DFT results

r2SCAN run on KCu2F5 (space group #139) finished: volume = 13.1 Å³ per atom
r2SCAN+D4 run on Ag3SI (space group #146) finished: volume = 23.1 Å³ per atom [expt.: volume 23.06 Å³/atom (diffraction)]
r2SCAN run on MnFe(CN)6 (space group Fm-3m) finished: volume = 17.2 Å³ per atom
PBE run on Ca2Zr5O12 (space group #2) finished: volume = 12.9 Å³ per atom